Simulation summary

Within r²SCAN, the (210) Zr3Zn2O surface (P4_132, No. 213) is found to have an E_surf of 1.76 J/m2. Within r2SCANh, α-copper(II) orthovanadate is found to have a V/N of 11.9 A^3/atom. When Cu3V2O8 (P-1) is measured, the volume is 11.98 Å³/atom (diffraction). Within r2SCAN+DMFT at 600 K with a fixed double counting, paramagnetic, with an assumed rate for phonons, Mn2Ga3 (P4_132, No. 213) (double counting: fixed, bands: r2scan, kelvin: 600) is found to have an electrical resistivity at 600 K from dynamical mean-field theory of 201 μΩ cm and a DMFT Seebeck coefficient at 600 K of 4.1 μV/K. Within vdW-DF-cx, Sb2OSe2 (P4/nmm, No. 129) is found to have a V/N of 21.9 A^3/atom. Within r²SCAN, the (010) MnPd2 surface (Pnma, No. 62) is found to have a workfunction of 4.48 eV. Within r²SCAN, Sc3Ir2Cu (P-3m1, No. 164) is found to have a magnetic moment of 0.00 μ_B/atom. Ba8HgN4 (R-3m) was studied in r2SCAN+rVV10, where its V/N equals 33.8 A^3/atom. the (110) TiWN2 surface (P4/mmm, No. 123) was studied in r²SCAN, where its E_surf equals 1.07 J/m2. the (100) Li2LaNb2O7 surface (I4/mmm, No. 139) was studied in r²SCAN, where its E_surf equals 1.05 J/m2. K2Sb4S7 (C2/c, No. 15) was studied in derived from AMSET without the carriers' screening of phonons (r2SCAN's bands fitted to HSE06's, with spin-orbit coupling), and from the phonons' Boltzmann equation (r2SCAN+rVV10), where its ZT_max (n-type, T = 600 K, κ_ph scaled from 300 K) equals 0.543. LuHgIn (P-62m, No. 189) was studied in r²SCAN, where its calculated energy gap equals 0.00 eV. TlAgS (Pnma, No. 62) was studied in r²SCAN, where its E_f equals -0.29 eV per atom. Experiment gives it a formation enthalpy of -0.2519 eV/atom (298 K, EMF).